Computed values

* Ge<sub>2</sub>BiAsTe<sub>5</sub> (P3m1), 30% unlike-species pairs, P3m1 ordering: MACE-MPA-0 (machine-learned potential) (remark: doubtful: it includes the strain energy of another functional's geometry) formation energy -0.1 eV per atom
* Ni4GeSi3 (Pm): DFT-LDA lattice constant a 5.135 Å, lattice constant b 3.338 Å, lattice constant c 5.534 Å, density 6.856 g/cm³, mean distance to the nearest neighbour 2.258 Å, β of the conventional cell 90.06 °
* MgLa<sub>2</sub>O<sub>4</sub> (I4/mmm), [110]–[001] shear strain: +0.75%: GGA-PBEsol electron effective mass 0.55 electron masses
* Y<sub>3</sub>CF<sub>5</sub> (P-62m), P = 2 GPa: HSE06@PBE calculated smallest direct gap 2.180 eV
* RuSeTe (Pmn2<sub>1</sub>): GGA-PBE lattice constant a 3.939 Å, lattice constant b 5.128 Å, lattice constant c 6.249 Å, density 8.093 g/cm³, mean distance to the nearest neighbour 2.551 Å
* lonsdaleite (C): PET-MAD-S 1.6 (machine-learned potential) elastic constant C44 438.5 GPa
* Pb2SbTaS6 (C2/m): LAK electron effective mass 0.25 electron masses
* trigonal PtBi<sub>2</sub> (P31m), under biaxial strain of -3% in the (0001) plane, other dimensions fixed: GGA-PBE (remark: doubtful) energy relative to the unstrained cell 23.56 meV/atom
* ordered W<sub>0.75</sub>Mo<sub>0.25</sub>O<sub>3</sub> (Pmm2), (001)-plane biaxial strain: -0.8%: GGA-PBE longest distance from W to its first shell of neighbours 1.904 Å, strain normal to the (001) plane 1.010 %
* Li<sub>2</sub>SnCl<sub>6</sub> (Fm-3m): HSE06@PBE calculated band gap 3.5 eV
* Nb4AlN5 (C2/m), -2% biaxial strain in the (100) plane: GGA-PBE volume 10 Å³ per atom
* LuVS4 (I41/amd), -1% uniaxial strain along [110]: GGA-PBEsol calculated smallest direct gap 0.644 eV
* NaCl-type BaSe, P = 0.5 GPa: AM05 volume 35 Å³ per atom; vs observed: BaSe (Fm-3m) at ambient pressure: volume = 35.94 Å³/atom (diffraction)
* ε-FeSi-type NiSi, (001)-plane biaxial strain: +0.8%: GGA-PBE density 6.217 g/cm³, mean distance to the nearest neighbour 2.369 Å, shortest distance from Ni to its first shell of neighbours 2.369 Å, longest distance from Ni to its first shell of neighbours 2.464 Å, strain normal to the (001) plane -1.084 %; vs observed: unstrained NiSi (orthorhombic, Pnma): density = 5.92 g/cm³ (theoretical density)
* fluorite-type SnO<sub>2</sub>: GGA-PBE lowest optical phonon at the zone centre (negative if imaginary) 291.4 cm⁻¹
* Ba<sub>4</sub>MoMn<sub>3</sub>O<sub>12</sub> (Im-3m): r²SCAN largest spin moment on one atom 3.550 μB
* ordered Sn<sub>0.1</sub>Ge<sub>0.9</sub> (Imm2): MACE-MPA-0 (machine-learned potential) lowest optical phonon at the zone centre (negative if imaginary) 58.60 cm⁻¹
* hexagonal close-packed Rh, ε_[0001] = +1%, uniaxial: GGA-PBE lattice constant a 2.716 Å, lattice constant c 4.429 Å, density 12.08 g/cm³, mean distance to the nearest neighbour 2.713 Å, shortest distance from Rh to its first shell of neighbours 2.713 Å, longest distance from Rh to its first shell of neighbours 2.716 Å; vs observed: unstrained Rh (cubic, Fm-3m): density = 12.5 g/cm³
* ordered Sn<sub>0.5</sub>Ge<sub>0.5</sub>S<sub>0.25</sub>Se<sub>0.75</sub> (R-3m), (0001)-plane biaxial strain: +1.6%: PET-MAD-S 1.6 (machine-learned potential) volume 25 Å³ per atom
* Ba<sub>3</sub>HfSn<sub>2</sub>S<sub>9</sub> (Cmmm): GGA-PBEsol formation energy -1.3 eV per atom
* Al$_{2}$GaInN$_{6}$Sc$_{2}$ (P1): PET-OMat-S (machine-learned potential) volume 11 Å³ per atom
* CdCo2SnO6 (R3): DFT-LDA volume 10 Å³ per atom
* Li<sub>2</sub>MnFeF<sub>7</sub> (Imm2): r²SCAN magnetic moment 0.0 μB per atom
* Ba3HfZr2O9 (Cmmm), -1.5% biaxial strain in the (001) plane: HSE06@PBE calculated smallest direct gap 5.332 eV
* Tl<sub>2</sub>OsBr<sub>6</sub> (Fm-3m), lattice parameters set to K<sub>2</sub>OsBr<sub>6</sub> values: HSEsol calculated band gap 0.0 eV
* LiAgSb2O6 (R32): RPBE (remark: doubtful: it includes the strain energy of another functional's geometry) formation energy -0.9 eV per atom
* Cs4Ni2O5 (C2/c): PBE+U volume 23 Å³ per atom
* InGa3S4 (P3m1): DFT-LDA volume 22 Å³ per atom
* Co<sub>2</sub>In (P6<sub>3</sub>/mmc), P = 16 GPa: PW91 magnetic moment 0.6 μB per atom
* K3Sb (P63/mmc): GLLB-SC electron effective mass 0.25 electron masses
* Sr<sub>3</sub>O<sub>2</sub>S (P-3m1): HSEsol calculated band gap 3.2 eV
* SrC<sub>2</sub>N<sub>2</sub>Te<sub>2</sub> (C2/c): r²SCAN mean distance from the Te site to its first shell of neighbours 2.007 Å